Computed values

Bi3 Br4 S4 Sb1 [P1] by rVV10 → electron effective mass 0.27 mₑ
FeSi-type PtAl, -0.8% biaxial strain in the (111) plane by HSE06 → calculated bandgap 0.00 eV [experimental value: unstrained PtAl (cubic chiral B20 (FeSi type), P213): band gap 0 eV (metallic, no gap)]